[AM05] trigonal Fe3Mn6GeSi2 (space group P-3m1, #164) (remark: doubtful: it includes the strain energy of another functional's geometry): E_f = -0.28 eV per atom
[PBE+D3(BJ)] trigonal ordered In0.25Ga0.75Se0.75S0.25 (space group P3m1, #156): calculated Eg (direct) = 0.728 eV
[PW91] rhombohedral Li2BiNbO6 (space group R-3, #148): calculated Eg (direct) = 1.655 eV
[MACE-MPA-0+D3(BJ) (machine-learned potential)] monoclinic ordered LuTa0.5Nb0.5O4 (space group P2, #3): VRH shear modulus G = 64.85 GPa, Hill-averaged Young's modulus = 170.5 GPa, VRH Poisson's ratio = 0.314, longitudinal sound speed in the polycrystalline material = 5.209 km/s, S-wave velocity of the polycrystalline material = 2.711 km/s, Debye characteristic temperature from elastic data = 396.8 K
[PBEsol] orthorhombic Y3ScIn2N6 (space group Pmmm, #47), (001) in-plane biaxial strain of +3%, no out-of-plane cell relaxation: strain energy = 29.15 meV atom⁻¹, average of the two in-plane principal stresses (tension taken as positive) = 11.23 GPa
[PBEsol] TaWMoP3 (space group Cm): volume = 14.6 Å3/atom
[PBEsol] rhombohedral TaNb2V2N5 (space group R3m, #160), at 2 GPa: calculated band gap = 0.00 eV
[SevenNet-l3i5+D3(BJ) (machine-learned potential)] rhombohedral ordered Ge2.5Si0.5N4 (space group R-3m, #166): volume = 9.8 Å3/atom
[r²SCAN] cubic YAl3N4 (space group Pm-3m, #221), lattice fixed to that of ScAl3N4: hole effective mass (harmonic mean over directions) = 0.435 m0
[PBEsol] Heusler MnFe2Al (space group Fm-3m, #225) (remark: not the ground state): ρ_calc = 7.320 g/cm3, average nearest-neighbor distance ⟨dNN⟩ = 2.425 angstrom, cell parameter a = 5.601 angstrom, mean Mn-site bond distance (CN = 8) = 2.425 angstrom [observed: a = 5.836 Å (experiment)]
[PBEsol] In4GaP5 (space group R3m): E_f = -0.23 eV per atom
[PBE] cubic ordered SnSe0.75S0.25 (space group Pm-3m, #221): minimum optical phonon frequency ω_min at the Γ point (imaginary modes negative) = -88.78 cm^-1
[PBE] ZrVW (space group Imma): volume = 17.6 Å3/atom
[optB88-vdW] tetragonal LaLuAl2O6 (space group P4/mmm, #123): calculated Eg (direct) = 3.451 eV
[r²SCAN] AlB2-type NbB2 (space group P6/mmm): D(E) averaged from about 0.2 eV below to about 0.2 eV above EF = 0.325 states/eV per atom, Fermi-surface average of vF = 8.587 10⁵ m/s
[PET-OMAD-S (machine-learned potential)] LT-TiPtGe, +0.8% [001] uniaxial strain: strain energy = 0.356 meV atom⁻¹, tension-positive uniaxial stress = 0.829 GPa
[r²SCAN] triclinic ZrSi2GeO8 (space group P-1, #2): conduction-band effective mass = 0.63 m0
[r²SCAN] orthorhombic Ta6NbC7 (space group Immm, #71), -0.5% equibiaxial strain in (001): first-shell C bond distance (max.) = 2.246 angstrom, perpendicular strain ε⊥ along the (001) normal = 0.291 %
[PET-OMat-S (machine-learned potential)] hexagonal CoAuAl6 (space group P-6m2, #187): volume = 16.0 Å3/atom
[MS2] trigonal MoSTe (space group P-3m1, #164) (remark: doubtful: the gap is so narrow that the bands may be crossed or inverted): calculated band gap = 0.08 eV
[rev-vdW-DF2] SnPbSeTe (space group R3m), -2.4% uniaxial strain along [0001]: mean transverse strain ε_trans = 0.839 %
[PBEsol] TiTaSiGe (space group Pmm2): E_f = -0.40 eV per atom
[PET-OMat-S (machine-learned potential)] monoclinic Co2Pt3Ni (space group C2/m, #12), -1% equibiaxial strain in (001): strain energy = 2.645 meV atom⁻¹, average of the two in-plane principal stresses (tension taken as positive) = -3.180 GPa
[PBE+D3(BJ)] trigonal TiSnS4 (space group P3m1, #156), -1.5% [11-20] uniaxial strain: volume = 20.5 Å3/atom
[r²SCAN] berlinite AlPO4 (space group P3221, #154), at 20 GPa: conduction-band effective mass = 0.45 m0
[r²SCAN] monoclinic Ti3TaNb2C6 (space group P2/m, #10), [100]–[001] shear strain: +3%: D(E) averaged from about 0.4 eV below to about 0.4 eV above EF = 0.284 states/eV per atom, strain energy = 6.668 meV atom⁻¹, shear stress τ = 6.633 GPa
[LDA] trigonal Ge2SbGaTe5 (space group P3m1, #156): D(E) averaged from about 0.2 eV below to about 0.2 eV above EF = 0.290 states/eV per atom
[HSE06@PBE] monoclinic ordered Ga0.75Al0.25P0.75As0.25 (space group Cm, #8), -1.5% equibiaxial strain in (001): calculated Eg (direct) = 2.080 eV
[PBEsol] Rb2AgInF6 (space group Fm-3m), on the lattice of Cs2AgInF6 (remark: doubtful): hole effective mass (harmonic mean over directions) = 1.943 m0
[PET-MAD-S 1.6+D3(BJ) (machine-learned potential)] orthorhombic BaSnO3 (space group Imma, #74), +1.6% [001] uniaxial strain (remark: doubtful): strain energy = 2.744 meV atom⁻¹, tension-positive uniaxial stress = 3.931 GPa
[rev-vdW-DF2] SnZnSSe (space group P-6m2): volume = 29.2 Å3/atom
[r2SCAN+rVV10] monoclinic ordered PdIrGe0.5Si1.5 (space group Pm, #6): D(E) averaged from about 0.2 eV below to about 0.2 eV above EF = 0.209 states/eV per atom